PET-OMat-S (machine-learned potential) predicts that klockmannite copper monoselenide (biaxially strained by -0.8% in the (0001) plane) has a cell volume per atom of 20.1 Å3/atom. As measured, unstrained CuSe (P63/mmc) has a volume of 19.31 Å³/atom (diffraction).
PBEsol predicts that Hg2AsF (space group R-3m, no. 166) (at 10 GPa) has a cell volume per atom of 16.3 Å3/atom.
SevenNet-0 (machine-learned potential) predicts that TiZrSr2O6 (space group P4mm, no. 99) has a cell volume per atom of 13.7 Å3/atom.
PBE+D3(BJ) gives Al2Ga5InSe8 (space group P3m1, no. 156) a cell volume per atom of 25.1 Å3/atom.
PBE gives In2Co21Ge6 (space group Fm-3m, no. 225) a cell volume per atom of 12.9 Å3/atom.
PET-OMat-S (machine-learned potential) predicts that Ir3Ti2Li3B (space group R3m, no. 160) has a cell volume per atom of 12.9 Å3/atom.
PET-MAD-S 1.6 (machine-learned potential) predicts that Hf3Ni2Si3 (space group Cmcm) (+2.4% biaxial strain in the (100) plane) has a cell volume per atom of 15.4 Å3/atom. In experiments on unstrained Hf3Ni2Si3 (Cmcm), the volume is 15.35 Å³/atom (diffraction).
PET-MAD-S 1.6+D3(BJ) (machine-learned potential) predicts that GaCuSTe (space group R3m, no. 160) has a cell volume per atom of 22.4 Å3/atom.
PW91 predicts that AlIn2Lu (space group P4/mmm, no. 123) has a cell volume per atom of 22.5 Å3/atom.
PBEsol predicts that Al4GaSb5 (space group Imm2, no. 44) has a cell volume per atom of 29.2 Å3/atom.
r²SCAN predicts that TaNb2TiO8 (space group Pm, no. 6) (biaxially strained by -0.8% in the (010) plane) has a cell volume per atom of 11.4 Å3/atom.
rigid-ion Morse (force field) predicts that copper scandium oxide (CuScO2) (space group P-6m2, no. 187) has a cell volume per atom of 11.1 Å3/atom. When CuScO2 (P63/mmc) is measured, the volume is 12.79 Å³/atom (250 K, diffraction).
PBE predicts that TiKRbCl6 (space group F-43m, no. 216) (+0.5% [001] uniaxial strain) has a cell volume per atom of 28.8 Å3/atom.
MACE-MPA-0 (machine-learned potential) predicts that TiPtSi (space group Pnma) (+3% biaxial strain in the (001) plane) has a cell volume per atom of 15.6 Å3/atom.
SevenNet-l3i5 (machine-learned potential) predicts that MoZrSi4 (space group P2, no. 3) (-1.6% [001] uniaxial strain) has a cell volume per atom of 14.9 Å3/atom.
LDA gives zinc-blende ZnS (space group F-43m, no. 216) (biaxially strained by -2.4% in the (001) plane) a cell volume per atom of 18.3 Å3/atom. In the lab, unstrained ZnS (F-43m) shows a volume of 19.84 Å³/atom (diffraction).